Na2BePbP2 in P3m1, -1% biaxial strain in the (0001) plane
functional: PBEsol
energy relative to the unstrained structure: 1.968 meV per atom
half-trace of the in-plane stress tensor (compression negative): -1.372 GPa

Ge5 Pb3 Se2 Te6 in Cm, No. 8, +0.5% uniaxial deformation along [100]
functional: r2SCAN
lattice parameter a: 7.962 Å
unit-cell edge length b: 4.276 Å
lattice constant c: 28.12 Å
mass density: 6.628 g/cm^3
average nearest-neighbor distance: 2.808 Å
minimum first-shell distance around Ge: 2.558 Å

Cr2 V5 Zr1 in I4/mmm, No. 139
functional: SevenNet-l3i5 (machine-learned potential)
c$_{44}$: 21.33 GPa
isotropic Poisson ratio (VRH): 0.417

SrBF5 in Pmn21
functional: SevenNet-0 (machine-learned potential)
remark: without LO-TO splitting
highest optical phonon frequency at Γ: 1136 cm⁻¹

Cl1 I1 Sn1 in Pnma, No. 62
functional: rVV10
shear modulus (VRH average): 9.70 GPa
Young's modulus (Voigt–Reuss–Hill average): 24.69 GPa
isotropic Poisson ratio (VRH): 0.272

Ta4 V5 in I4/mmm, No. 139
functional: SG4
calculated energy gap: 0.00 eV

Co3 Fe3 Mn2 in R$\bar{3}$m, No. 166
functional: PBEsol+DMFT
largest lasting magnetic moment of any d shell in the paramagnetic regime: 1.040 μ_B
maximum equal-time d-shell moment: 2.141 μ_B
ratio of the quasiparticle effective mass to the band mass: 1.852

Ag1 Cu4 Nb1 in F$\bar{4}$3m, No. 216
functional: MS1
ΔH$_f$: 0.06 eV per atom

Cs4CdSc2Cl12 in R-3m, +1.12% shear strain between [11-20] and [1-100]
functional: r2SCAN
remark: doubtful
m$_e$*: 2.40 mₑ

CaMn2Sb2 in P-3m1
functional: PBEsol
remark: not the ground state; doubtful
density of states within about 0.2 eV of the Fermi energy: 1.121 states/eV per atom
degree of spin polarisation around E$_F$: -41.27 %
largest local spin magnetic moment μ$_{spin}$: 2.990 μ_B
magneto-crystalline anisotropy energy per atom (positive values indicate an easy axis): -0.176 meV per atom
E$_{MCA}$/V (easy axis positive): -1.227 MJ/m³
experiment: ordered moment = 3.4 μB (for Mn, neutron diffraction)

KHgO in C2/m
functional: PBEsol
remark: doubtful
one-third of the trace of the high-frequency dielectric tensor: 4.959
zero-frequency electronic refractive index (directional average): 2.227

Al4 Ba1 Pb1 S8 in P422, No. 89, +1.5% biaxial strain parallel to (100)
functional: PBEsol
calculated minimum vertical band gap: 3.138 eV

Co2 Cu7 in P$\bar{3}$1m, No. 162
functional: HSE06
total magnetic moment per atom: 0.43 μB/atom

Au1 Cd1 K1 Te2 in P2/c, No. 13
functional: PET-MAD-S 1.6 (machine-learned potential)
lowest optical phonon frequency at Γ (imaginary shown as negative): 28.35 cm⁻¹

Mg2AuInS4 in Fmm2
functional: PBEsol
volume per atom: 23.0 Å³/atom

Ba5 Ga5 Sn1 in P$\bar{6}$m2, No. 187
functional: PET-OMAD-S (machine-learned potential)
volume per atom: 29.9 Å³/atom

Ba2 O1 Pb2 Sb2 in I4/mmm, No. 139
functional: SevenNet-l3i5 (machine-learned potential)
ΔH$_f$: -0.97 eV per atom

Hf3 V5 Zn2 in Amm2, No. 38
functional: PBEsol+DMFT
largest lasting magnetic moment of any d shell in the paramagnetic regime: 1.390 μ_B
maximum equal-time d-shell moment: 2.285 μ_B
ratio of the quasiparticle effective mass to the band mass: 1.724

Co1 Mn2 Pd9 in I4/mmm, No. 139, I4/mmm ordering, 56% unlike pairs
functional: PBEsol
mass density: 11.04 g/cm^3
average nearest-neighbor distance: 2.689 Å
lattice parameter a: 5.416 Å
lattice constant c: 23.10 Å

S3 Se7 Sn3 Ta2 in P3m1, No. 156
functional: rev-vdW-DF2
ΔH$_f$: -0.55 eV per atom

C$_{19}$H$_{15}$NO$_6$S$_4$ in P$\bar{1}$, No. 2, under 0.5 GPa
functional: DSH
calculated energy gap: 2.56 eV

Sb2Se5 in C2/m
functional: LDA
remark: doubtful: it includes the strain energy of another functional's geometry
ΔH$_f$: -0.06 eV per atom

Ir2 P2 Sr1 in I4/mmm, No. 139, -3% uniaxial deformation along [110]
functional: PET-MAD-S 1.6 (machine-learned potential)
energy relative to the unstrained structure: 14.32 meV per atom
σ$_{uniaxial}$ (tensile > 0): -8.504 GPa

beta-Ga2Se3 in Cc
functional: TASK
calculated minimum vertical band gap: 2.370 eV
experiment: band gap = 1.98 eV (β, 300 K, electrical)

Al12 Fe1 Ru3 in Amm2, No. 38, -2.25% biaxial strain parallel to (001)
functional: r2SCAN
longest Al–neighbour distance in the first coordination sphere: 2.542 Å
strain component in the direction normal to (001): 1.350 %

Cu2 La3 Zn4 in C2/m, No. 12, applied [100]–[010] shear of +2.4%
functional: r2SCAN+D3(BJ)-ATM
density of states within about 0.2 eV of the Fermi energy: 0.766 states/eV per atom
energy relative to the unstrained structure: 0.801 meV per atom
shear stress τ: 0.492 GPa

C$_8$H$_6$Cl$_2$N$_2$ in Pca2$_1$, No. 29
functional: PET-MAD-S 1.6+D3(BJ) (machine-learned potential)
ΔH$_f$: -0.12 eV per atom

ordered Mg$_{0.6}$Cd$_{0.4}$S$_{0.4}$Te$_{0.6}$ in Cm, No. 8
functional: PBEsol
hole conductivity effective mass (directional harmonic mean): 0.514 mₑ

C24H16S2 in P21/c, at 0.5 GPa
functional: LDA
m$_e$*: 2.05 mₑ

Ag1 Al1 Hf1 Pd1 in P$\bar{4}$3m, No. 215
functional: PBEsol
ΔH$_f$: -0.50 eV per atom

Ag3 Ir2 Sc3 in P$\bar{6}$2m, No. 189
functional: SevenNet-l3i5 (machine-learned potential)
ΔH$_f$: -0.62 eV per atom

Co4 Ga1 Sc5 in P4/mmm, No. 123, +0.8% uniaxial deformation along [100]
functional: PBEsol
lattice constant c: 15.77 Å
mass density: 5.747 g/cm^3
average nearest-neighbor distance: 2.682 Å
minimum first-shell distance around Sc: 2.644 Å
longest Sc–neighbour distance in the first coordination sphere: 3.133 Å
avg. transverse strain ε$_T$: -0.261 %